Calculated properties

Crystal & Space group & Case & Method & Remark & Result & experiment \\
\hline
orthorhombic WTaN$_{2}$ & Pmm2, #25 & (100) in-plane biaxial strain of +3% & PET-OMat-S (machine-learned potential) & - & mean atomic volume 11.1 Å3/atom & - \\
HfW2TiSi4 & Pm & +1% biaxial strain in the (001) plane, other dimensions held & SevenNet-0 (machine-learned potential) & - & elastic strain energy 2.896 meV/atom; mean in-plane stress (negative in compression) 2.988 GPa & - \\
monoclinic zirconium dioxide & C2/m, #12 & - & MS2 & - & theoretical minimum direct band gap 4.882 eV & ZrO2 (monoclinic, P21/c): smallest direct gap 5.3 eV (electron energy loss spectroscopy) \\
rhombohedral AlYSc$_{2}$O$_{6}$ & R3, #146 & - & LDA & doubtful & hole effective mass m$_{h}$* harmonically averaged over directions 1.253 m_e & - \\
orthorhombic VTaO$_{5}$ & Cmcm, #63 & - & PET-OMAD-S (machine-learned potential) & - & mean atomic volume 16.0 Å3/atom & VTaO5 (Pnma): volume 16.19 Å³/atom (diffraction) \\
hexagonal dimanganese phosphide & P$\bar{6}$2m, #189 & - & LAK & - & net magnetization 1.74 μB/atom & - \\
orthorhombic ordered Ta$_{0.125}$Nb$_{0.875}$C & Fmm2, #42 & with the lattice vectors of TaNb$_{7}$N$_{8}$ & PBE & - & N(E) within ~0.4 eV of E$_{F}$ 0.693 states/eV per atom & - \\
orthorhombic TaHfSi$_{2}$ & Pmmm, #47 & - & MACE-MPA-0 (machine-learned potential) & without LO-TO splitting & maximum zone-center phonon frequency (no LO-TO splitting) 363 cm⁻¹ & - \\
monoclinic ordered MoS$_{1.5}$Se$_{0.5}$ & C2/m, #12 & (100) in-plane biaxial strain of +1.6% & GFN1-xTB (tight binding) & - & hole effective mass m$_{h}$* harmonically averaged over directions 1.216 m_e & - \\
RuMn3O8 & Pm & -0.8% uniaxial strain along [100] & MS2 & not the ground state & N(E) within ~0.4 eV of E$_{F}$ 0.173 states/eV per atom; spin polarization around the Fermi energy -1.14 %; largest atomic spin magnetic moment 2.708 Bohr magnetons & - \\
monoclinic PbCs$_{2}$Se$_{3}$ & C2/m, #12 & - & r2SCAN & doubtful & conduction-band effective mass 1.81 m_e & - \\
hexagonal ordered CrP$_{0.5}$As$_{0.5}$ & P$\bar{6}$m2, #187 & - & revPBE & - & N(E) within ~0.2 eV of E$_{F}$ 0.629 states/eV per atom; ⟨v$_{F}$⟩ 3.476 10⁵ m/s; spin polarization around the Fermi energy 25.05 %; largest atomic spin magnetic moment 2.179 Bohr magnetons & - \\
BiSbSeTe2 & P21/m & - & PBE+D3(BJ) & - & theoretical band gap E$_{g}$ 0.15 eV & - \\
tetragonal NbNO$_{5}$ & P4/nmm, #129 & - & r2SCAN & - & conduction-band effective mass 0.73 m_e & - \\
W3NbS4Te4 & P3m1 & -1.2% biaxial strain in the (0001) plane & PBE+D3(BJ) & doubtful & N(E) within ~0.4 eV of E$_{F}$ 0.280 states/eV per atom & - \\
monoclinic In$_{7}$Cu$_{2}$Ag$_{2}$Au & P2, #3 & under 2 GPa & r2SCAN & - & largest Au–ligand distance in the first coordination shell 3.607 Å; relative change in volume ΔV/V$_{0}$ -2.596 % & - \\
NbCoSn & F-43m & -1.5% biaxial strain in the (001) plane & PBE & - & elastic strain energy 8.439 meV/atom; mean in-plane stress (negative in compression) -5.077 GPa & - \\
orthorhombic Sn$_{4}$In$_{3}$Ag$_{5}$ & Pmm2, #25 & - & PBE & - & formation energy per atom 0.06 eV/atom & - \\
monoclinic NiRuGe$_{2}$ & P2$_{1}$, #4 & (010) in-plane biaxial strain of +1.5% & PBE & - & theoretical band gap E$_{g}$ 0.00 eV & - \\
cubic calcium zirconate & - & under 1.5 GPa & PET-OMat-S (machine-learned potential) & - & mean atomic volume 14.0 Å3/atom & CaZrO3 (Pm-3m) at ambient pressure: volume 12.99 Å³/atom (diffraction) \\
orthorhombic In$_{2}$Al$_{2}$PBi$_{3}$ & Pmm2, #25 & (010) in-plane biaxial strain of +2.4% & LDA & - & theoretical band gap E$_{g}$ 0.00 eV & - \\
HfWTe8 & P422 & -2.25% biaxial strain in the (001) plane & PBEsol & - & N(E) within ~0.2 eV of E$_{F}$ 0.287 states/eV per atom & - \\
trigonal Ga$_{3}$PAs$_{2}$ & P3m1, #156 & -2% axial strain in the [1$\bar{1}$00] direction & HSE06@PBE & - & theoretical minimum direct band gap 1.444 eV & - \\
GeBi$_{2}$Te$_{4}$ & - & ultrathin sheet, biaxial strain ε$_{∥}$ = +1% & PBE & - & elastic strain energy 1.308 meV/atom; average in-plane stress (tensile positive) 0.953 N/m & - \\
MoSSe & - & sheet & PET-OMAD-S (machine-learned potential) & without LO-TO splitting & maximum zone-center phonon frequency (no LO-TO splitting) 429 cm⁻¹ & - \\
rutile manganese dioxide & - & - & LDA & not the ground state; doubtful & N(E) within ~0.2 eV of E$_{F}$ 0.873 states/eV per atom; spin polarization around the Fermi energy -9.59 %; energy relative to the Fd$\bar{3}$m phase -105.4 meV/atom & - \\
tetragonal AgBS$_{2}$ & I$\bar{4}$2d, #122 & - & PBE & - & mean atomic volume 16.3 Å3/atom & - \\
W4S5Se3 & Cm & +1% uniaxial strain along [001] & GFN1-xTB (tight binding) & - & conduction-band effective mass 0.60 m_e & - \\
LaYCu2Sb4 & P4mm & +2.4% uniaxial strain along [100], other dimensions held & MACE-MPA-0 (machine-learned potential) & - & elastic strain energy 4.754 meV/atom; axial stress under uniaxial loading (tensile positive) 2.569 GPa & - \\
hexagonal Co$_{2}$Nb & P6$_{3}$/mmc, #194 & - & PBE & doubtful & mean atomic volume 12.8 Å3/atom & Co2Nb (Fd-3m): volume 12.95 Å³/atom (diffraction) \\
tetragonal ordered SrSn$_{0.5}$Ge$_{0.5}$F$_{4}$ & P4mm, #99 & with the lattice vectors of Ba$_{2}$SnGeF$_{8}$ & r2SCAN+rVV10 & - & hole effective mass m$_{h}$* harmonically averaged over directions 3.370 m_e & - \\
tetragonal Sn$_{2}$Rb$_{2}$H$_{5}$Br & P4/mmm, #123 & under 1 GPa & r2SCAN+rVV10 & doubtful & N(E) within ~0.2 eV of E$_{F}$ 0.063 states/eV per atom & - \\